{"compound": "Li8HfO6", "space_group": "R-3", "system": "+2.4% biaxial strain in the (0001) plane", "method": "PET-OMAD-S (machine-learned potential)", "volume [Å³/atom]": 9.0}
{"compound": "wurtzite BN", "system": "+1% biaxial strain in the (11-20) plane", "method": "PBEsol", "remark": "without LO-TO splitting", "highest zone-center phonon frequency [cm-1]": 1103, "measured": "unstrained BN (hexagonal, P63/mmc): highest zone-centre phonon = 1370 cm⁻¹ (Lorentz oscillator parameters from literature infrared data)"}
{"compound": "KNaNiF4", "space_group": "Fmm2, No. 42", "system": "+2% biaxial strain in the (110) plane, other dimensions held", "method": "r2SCAN", "net magnetic moment [μB/atom]": 0.00}
{"compound": "MgZn4S5", "space_group": "I-4m2, No. 119", "method": "PBE", "density [g/cm³]": 3.573, "mean distance to the nearest neighbour [Å]": 2.372, "lattice constant a [Å]": 3.882, "lattice constant c [Å]": 27.52, "mean distance from the Mg site to its 4 nearest neighbours [Å]": 2.443}